Calculated properties

## Ta2F in C2/m
PW91 results
atomic volume: 16 Å3/atom

## Ti2VCN2 in P-3m1
DFT-PBE results
remark: doubtful
atomic volume: 9 Å3/atom

## C5Si7 in Cm
DFT-PBEsol results
atomic volume: 12 Å3/atom

## Mn3SnC in Pm-3m, +2.4% biaxial strain in the (111) plane
DFT-PBEsol results
atomic volume: 12 Å3/atom

## Li3Cd in Fm-3m
DFT-PBEsol results
remark: doubtful
atomic volume: 18 Å3/atom

## GaAlO3 in R32, -1% biaxial strain in the (0001) plane
DFT-PBEsol results
atomic volume: 9 Å3/atom

## InScAl2O6 in I-42m
MACE-MPA-0 (machine-learned potential) results
atomic volume: 10 Å3/atom

## SbIn3O6 in R3
DFT-PBEsol results
atomic volume: 13 Å3/atom

## TiNbSi4 in F222, +0.8% uniaxial strain along [100]
SevenNet-l3i5 (machine-learned potential) results
atomic volume: 15 Å3/atom

## Ba3InFeO6 in R-3c
PBE+U results
atomic volume: 16 Å3/atom

## In4P2AsSb in C2
GFN1-xTB (tight binding) results
atomic volume: 29 Å3/atom

## Al4PAs3 in Pmm2
DFT-PBEsol results
atomic volume: 22 Å3/atom

## PdNi3 in Cmmm, -3.6% biaxial strain in the (100) plane
MACE-MPA-0 (machine-learned potential) results
atomic volume: 12 Å3/atom

## tsumoite (BiTe), +2.4% biaxial strain in the (0001) plane
PET-OMAD-S+D3(BJ) (machine-learned potential) results
atomic volume: 32 Å3/atom
lab value: unstrained BiTe (P-3m1): volume = 33.89 Å³/atom (diffraction)

## Lu2MgSnO6 in P4/mmm
MACE-MPA-0 (machine-learned potential) results
atomic volume: 12 Å3/atom

## Re3Co5 in Pmm2
DFT-PBEsol results
atomic volume: 12 Å3/atom

## BVO4 in I-4, at 6 GPa
PET-OMat-S (machine-learned potential) results
atomic volume: 12 Å3/atom

## ZnCd3Se4 in I-42m
PBE+D3(BJ) results
atomic volume: 23 Å3/atom

## PbAs2S4 in Pnma, -2.25% uniaxial strain along [001]
DFT-PBE results
atomic volume: 23 Å3/atom
lab value: unstrained PbAs2S4 (Pnma): volume = 23.16 Å³/atom (diffraction)

## Ba10InAl10Sb in Pmm2
MACE-MPA-0 (machine-learned potential) results
atomic volume: 33 Å3/atom

## V4MoN5 in R-3m
GFN1-xTB (tight binding) results
remark: doubtful: it relaxed to a cell whose proportions differ from the given one's by over 8%
atomic volume: 8 Å3/atom

## LaZnPO in P4/nmm
PET-OMAD-S (machine-learned potential) results
atomic volume: 17 Å3/atom

## Sr2AlBiO6 in P4/mmm
DFT-PBE results
atomic volume: 14 Å3/atom

## Ga2Al2PAs3 in P-4m2
GFN1-xTB (tight binding) results
atomic volume: 23 Å3/atom

## WVC2 in P3m1
PET-OMat-S (machine-learned potential) results
atomic volume: 12 Å3/atom

## 8H-SiC, +1.6% biaxial strain in the (10-10) plane
EDIP (force field) results
atomic volume: 11 Å3/atom
lab value: unstrained SiC (8-layer polytype, P63mc): volume = 10.34 Å³/atom (diffraction)

## TiMo in Cmmm
rSCAN results
atomic volume: 16 Å3/atom

## V2HfSi in Fm-3m, +3% uniaxial strain along [001]
DFT-PBEsol results
remark: doubtful
atomic volume: 14 Å3/atom

## Co4GeSi3 in R3, +1.5% uniaxial strain along [0001]
DFT-PBEsol results
atomic volume: 11 Å3/atom

## BaCu2Se2 in I4/mmm
DFT-r2SCAN results
atomic volume: 22 Å3/atom
lab value: volume = 21.52 Å³/atom (diffraction)

## antiperovskite Ti3InC in Pm-3m
rSCAN results
atomic volume: 15 Å3/atom

## SiTeO4 in Cmmm, at 10 GPa
PBE+D3(BJ) results
atomic volume: 11 Å3/atom